DFT (r2SCAN) gives the Ca-Mn-Fe compound Ca2Mn3Fe (C2) an E_f of 0.2 eV per atom. DFT (r2SCAN) gives ordered Hg0.8Cd0.2S (C2) an average volume per atom of 25 Å^3/atom. DFT (r2SCAN) predicts that the Mn-Ir-Zn-Sn compound MnIr4Zn2Sn (P4/mmm) has a net magnetic moment μ of 0.0 μB per atom. DFT (r2SCAN) predicts that UPtAs (uranium platinum arsenide) (P3m1) has a largest atomic magnetic moment of 2.45 μB, a net magnetization of 0.51 T, a magnitude of the spin polarization at the Fermi level of 60 % and a min(E_non-FM) − E_FM of 5 meV per magnetic atom. HSEsol predicts that Br1 La1 O1 (P2_13) has a calculated bandgap energy of 5.8 eV. As measured, Br1 La1 O1 (P4/nmm) has a band gap of 5.35 eV (powder, diffuse reflectance). r2SCAN+D3 predicts that ordered Cs0.5Rb0.5AuCl3 (I-4m2) has a theoretical density of 4.74 g/cm3 and an energy relative to the most stable decomposition products of 2 meV/atom. DFT-PBE gives Bi1 Cd1 Cl1 S2 (Pnma) an average volume per atom of 25 Å^3/atom. As measured, it has a volume of 23.76 Å³/atom (293 K, diffraction). r2SCAN+U predicts that F6 Mn1 Si1 (R-3) has an average volume per atom of 12 Å^3/atom. DFT-PBE gives NaBF4 (Cc) a theoretical density of 1.36 g/cm3, an energy relative to the most stable decomposition products of 26 meV/atom and a cohesive energy of 4.92 eV per atom. Experiment gives NaBF4 (Cmcm) a density of 2.47 g/cm³ (293.15 K). DFT (r2SCAN) predicts that the Mg-Ni-Cu compound Mg6Ni3Cu (R32) has a theoretical density of 4.11 g/cm3, an energy relative to the most stable decomposition products of 92 meV/atom, a cohesive energy of 2.85 eV per atom and a N(E_F) of 0.55 per eV per atom. r2SCAN+U+rVV10 predicts that B1 Ba1 Fe1 O4 (P6_3) has a largest atomic magnetic moment of 3.74 μB, a net magnetization of 0.00 T and a min(E_non-FM) − E_FM of -13 meV per magnetic atom. HSEsol predicts that KMgInSb2 (potassium magnesium indium antimonide) (I-4m2) has a calculated bandgap energy of 0.5 eV.